Simulation summary

Q: What does DFT (r2SCAN) give for AlCuRhTi (F-43m)?
A: The N(E) within ~0.2 eV of EF is 0.752 states/eV per atom and the average band velocity magnitude at EF is 3.076 10⁵ m/s.

Task: estimate the hybrid DFT (HSE06) result for BaHgSe2 (Amm2) (uniaxially strained by +2% along [100], zero transverse strain).
Answer: calculated smallest direct gap 2.006 eV
In the lab, unstrained BaHgSe2 (Pmc21) shows a band gap of 1.56 eV (optical diffuse reflectance spectroscopy).

Task: estimate the SCAN+rVV10 result for Mg5Se2Te4Zn (P3m1).
Answer: effective mass of electrons 0.17 m₀

Q: What does DFT-PBEsol give for B2BaGeO6 (R-3)?
A: The volume per atom is 11.7 Å^3/atom.

Q: What does hybrid DFT (HSE06) give for F6KRu (P312) (remark: without LO-TO splitting)?
A: The maximum zone-center phonon frequency (no LO-TO splitting) is 675 1/cm.

Q: What does hybrid DFT (HSE06) give for HNTi (F-43m) (in the unit cell of ZrNH)?
A: The calculated E_gap is 1.29 eV.

Q: What does MS-PBEl give for chalcopyrite CuBSe2 (I-42d) (-3% uniaxial strain along [110])?
A: The volume per atom is 16.7 Å^3/atom.

Task: estimate the vdW-DF-C09 result for CsPS2 (R-3m) (remark: without LO-TO splitting).
Answer: maximum zone-center phonon frequency (no LO-TO splitting) 350 1/cm

Q: What does GLLB-SC give for delafossite AgAlO2 (R-3m)?
A: The calculated E_gap is 2.57 eV.
Measurements on it find a band gap of 3.2 eV (3-layer polytype, powder, diffuse reflectance).

Task: estimate the DFT (r2SCAN) result for BaVNiSb2 (I-4m2).
Answer: volume per atom 25.5 Å^3/atom

Q: What does DFT-PBEsol give for Mn2SiW (Ama2)?
A: The formation energy is -0.23 eV atom⁻¹.

Q: What does DFT-PBEsol give for Cd5S4Se2Zn (Cm)?
A: The formation energy is -0.63 eV atom⁻¹.

Q: What does DFT-PBEsol give for NaLiZnS2 (P3m1)?
A: The formation energy is -1.09 eV atom⁻¹.

Q: What does MACE-MPA-0 (machine-learned potential) give for HgSSe4Zn4 (R3m) ((10-10) in-plane biaxial strain of +1%, no out-of-plane cell relaxation)?
A: The lowest optical-branch frequency at the BZ center (negative for an imaginary mode) is 24.12 1/cm.

Task: estimate the MGGAC result for NiPtTiZn (I-4m2) ([100] axis strained uniaxially by -0.75%).
Answer: calculated E_gap 0.00 eV

Task: estimate the DFT (r2SCAN) result for CuGeRh2 (Fm-3m).
Answer: N(E) within ~0.2 eV of EF 0.371 states/eV per atom, average band velocity magnitude at EF 5.449 10⁵ m/s, direction-averaged ωp 5.338 eV and ρ0λ averaged over transport directions 12.25 10⁻¹⁶ Ω m²

Q: What does DFT-PBEsol give for GaAl2Sb3 (Pmn21)?
A: The calculated E_gap is 0.88 eV.

Task: estimate the mBEEF result for GePd2Si (P4mm) (remark: doubtful).
Answer: average band velocity magnitude at EF 7.472 10⁵ m/s

Task: estimate the DFT (r2SCAN) result for Mn2O6Zr (P-31m) (under 5 GPa pressure) (remark: not the ground state).
Answer: lowest optical-branch frequency at the BZ center (negative for an imaginary mode) 206.2 1/cm

Task: estimate the DFT (r2SCAN) result for CdCu2O2Se2Sr2 (I4/mmm).
Answer: volume per atom 18.2 Å^3/atom

Q: What does vdW-DF3-opt2 give for Ba2H6Mg (Fm-3m)?
A: The formation energy is -0.53 eV atom⁻¹.

Q: What does DFT (r2SCAN) give for CdSe2Te6Zn7 (Pmm2) ((010) in-plane biaxial strain of +1.6%, no out-of-plane cell relaxation)?
A: The mean nearest-neighbour distance is 2.621 Å, the distance from cadmium to the closest atom in its first coordination shell is 2.808 Å and the longest Cd bond length in the first coordination shell is 2.809 Å.

Task: estimate the DD-RSH-CAM result for TlSbF6 (R-3m) (+4.5% shear strain between [1-100] and [11-20]).
Answer: calculated smallest direct gap 8.127 eV

Q: What does DFT (r2SCAN) give for Mg3Rh2Sc3 (P-62m)?
A: The N(E) within ~0.2 eV of EF is 0.599 states/eV per atom.